First-principles data

| Formula | Space group | System | Functional | Mean atomic volume [Å³/atom] | experiment |
|---|---|---|---|---|---|
| orthorhombic calcium zinc silicide (CaZn₂Si₂) | Imm2, No. 44 | - | PBE | 18.5 | - |
| cubic Sc-Ru-Zn compound ScRuZn₂ | Fm3̄m, No. 225 | - | PBE | 15.6 | - |
| Ir | - | - | GFN1-xTB (tight binding) | 15.2 | volume = 14.15 Å³/atom (diffraction) |
| TiCoGe2Si2 | R3m | - | MACE-MPA-0 (machine-learned potential) | 15.5 | - |
| tetragonal gallium aluminum antimonide (GaAl₆Sb₇) | I4̄m2, No. 119 | +0.5% biaxial strain in the (001) plane | PBEsol | 29.4 | - |
| rocksalt AgCl | Fm3̄m, No. 225 | - | PET-MAD-S 1.6 (machine-learned potential) | 21.4 | volume = 21.33 Å³/atom (diffraction) |
| monoclinic Cu₄ClI₃ | Cm, No. 8 | - | PET-MAD-S 1.6 (machine-learned potential) | 25.2 | - |
| tetragonal barium titanium molybdenum oxide (Ba₂TiMoO₆) | P4/mmm, No. 123 | -3.6% uniaxial strain along [110] | PBE | 13.2 | - |
| D03 AlFe₃ | - | at 2.5 GPa | WC | 11.3 | - |
| cubic yttrium manganese cobalt oxide (YMn₄Co₃O₁₂) | Im3̄, No. 204 | - | PBE+U | 10.2 | - |
| orthorhombic Zn₄HgSe₄Te | Imm2, No. 44 | +2.4% biaxial strain in the (001) plane | PET-OMAD-S (machine-learned potential) | 25.1 | - |
| monoclinic lead cadmium sulfide (PbCdS₂) | Cm, No. 8 | -2.25% uniaxial strain along [001] | PET-OMat-S (machine-learned potential) | 23.7 | - |